Calculations on MgHgZn₂O₄ (Cm) with DFT (LDA) (remark: doubtful: the gap is so narrow that the bands may be crossed or inverted) yield a calculated lowest direct bandgap of 0.087 eV.

Calculations on Ba2CoS2Br2 (I4/mmm) (spins ferromagnetic) with DFT (r2SCAN) (remark: doubtful) yield a net spin moment of 0.32 μB/atom.

With DFT (PBEsol), we obtain for KTlH₄N₂ (Pm) a CBM effective mass of 0.48 mₑ.

Calculations on Hf₃S₄Se₂ (P3̄m1) (+1% biaxial strain in the (0001) plane) with DFT (LDA) yield an elastic strain energy of 1.563 meV/atom and a half-trace of the in-plane stress tensor (compression negative) of 1.372 GPa.

Calculations on WVS₄ (P6̄m2) (+0.5% uniaxial strain along [1-100]) with PBE+D3(BJ) yield a volume per atom of 17.0 Å^3/atom.

Calculations on GeH₂ (P4₃2₁2) with HSE06@PBE yield a calculated lowest direct bandgap of 1.999 eV.

Calculations on ScBiFe2O6 (R3) (spins alternating (0001) planes) with DFT (PBE) yield a maximum spin magnetic moment on a single atom of 3.513 μ_B and a relative energy vs. the run started from ferromagnetic order of -344.8 meV per Fe atom.

With DFT (PBEsol), we obtain for InB3N2As2 (R3m) a heat of formation of 0.01 eV per atom.

With DFT (LDA), we obtain for In₄P₃As (Pmm2) a heat of formation of -0.21 eV per atom.

Calculations on InGaAlAs₃ (P3m1) (+1.5% uniaxial strain along [11-20], other dimensions held) with DFT (PBE) (remark: without LO-TO splitting) yield a maximum zone-center phonon frequency (no LO-TO splitting) of 343 cm⁻¹.

Calculations on MoZrV₂Si₄ (Pmm2) with DFT (PBEsol) yield a near-Fermi-level density of states (DOS, window half-width ≈ 0.2 eV) of 0.654 states/eV per atom.

With SevenNet-0 (machine-learned potential), we obtain for Cu5Pb2O6 (P-31m) a bulk modulus B of 96 GPa.

With DFT (PBEsol), we obtain for Hf5CuSn3 (P63/mcm) (+1.2% uniaxial strain along [0001]) a volume per atom of 20.0 Å^3/atom.

Calculations on Chevrel-phase Mo₆SnS₈ with GFN1-xTB (tight binding) yield a near-Fermi-level density of states (DOS, window half-width ≈ 0.4 eV) of 0.602 states/eV per atom.

With DFT (LDA), we obtain for ZnSiN2 (R3m) (remark: doubtful) a static k value of 10.3.

With PET-MAD-S 1.6 (machine-learned potential), we obtain for ZrPbSi₂O₈ (Pmmm) (at 5 GPa) a volume per atom of 10.6 Å^3/atom.

With DFT (PBE), we obtain for MgZn₅O₆ (R3) a heat of formation of -1.65 eV per atom.

With DFT (r2SCAN), we obtain for CaVGe2O7 (Ama2) a net spin moment of 0.09 μB/atom.

Calculations on NaLiS₂ (P6₃/mmc) (+1.6% uniaxial strain along [1-100], other dimensions held) with DFT (PBEsol) yield a CBM effective mass of 0.37 mₑ.

With DFT (r2SCAN), we obtain for SrMgVO4 (I4mm) a near-Fermi-level density of states (DOS, window half-width ≈ 0.2 eV) of 0.286 states/eV per atom, a spin polarization near EF of 96.06 % and a maximum spin magnetic moment on a single atom of 0.767 μ_B.

Calculations on YAl₂Si₂ (P3̄m1) (at 2 GPa) with DFT (PBEsol) yield a unit-cell parameter a of 4.145 Å, a c-axis length of 6.446 Å, a volumetric mass density of 3.447 g/cm3, an average nearest-neighbor distance ⟨dNN⟩ of 2.562 Å, a smallest first-neighbour distance of aluminum of 2.476 Å and a longest Al–neighbour distance in the first coordination sphere of 2.505 Å. Experimentally, YAl2Si2 (P-3m1) at ambient pressure has a = 4.195, c = 6.581 Å (diffraction).

With DFT (PBE), we obtain for FeNiO₂ (C2/m) a net spin moment of 0.00 μB/atom.

Calculations on TiVMoN₃ (P3m1) (at 2 GPa) with DFT (PBEsol) yield a relative change in volume ΔV/V0 of -0.584 %.

With PET-OMat-S (machine-learned potential), we obtain for NbSi₄C₅ (I4̄m2) a heat of formation of -0.07 eV per atom.

With WC, we obtain for CrMnB8 (P2/m) a net spin moment of 0.06 μB/atom.

Calculations on Ni₃In₅Sn₃Sb (Amm2) with DFT (PBEsol) yield a heat of formation of -0.11 eV per atom.

Calculations on Ca₂RuTaO₆ (I4/m) with DFT (r2SCAN) yield a near-Fermi-level density of states (DOS, window half-width ≈ 0.2 eV) of 0.272 states/eV per atom, a spin polarization near EF of -99.50 % and a maximum spin magnetic moment on a single atom of 0.613 μ_B.

Calculations on Ba₂SrZr₃O₉ (P4/mmm) with vdW-DF-cx yield a calculated band gap of 3.06 eV.

With DFT (r2SCAN), we obtain for CsCl-type ScCd a bulk modulus B of 73 GPa.

Calculations on wurtzite CdTe (P63mc) with DFT (r2SCAN) (remark: without LO-TO splitting) yield a maximum zone-center phonon frequency (no LO-TO splitting) of 142 cm⁻¹. When CdTe (F-43m) is measured, the highest zone-centre phonon is 141 cm⁻¹ (Raman scattering).

Calculations on R8 Ge (R3̄) with DFT (r2SCAN) yield a volumetric mass density of 5.781 g/cm3, an average nearest-neighbor distance ⟨dNN⟩ of 2.467 Å, a unit-cell parameter a of 9.889 Å, a c-axis length of 5.913 Å and an average distance from the Ge site to its 4 nearest neighbors of 2.492 Å. In experiments on Ge (Fd-3m), the density is 5.323 g/cm³ (at STP).

Calculations on NaAuO₂ (P1̄) (on the lattice of NaMnO2) with DFT (r2SCAN) yield a CBM effective mass of 0.69 mₑ.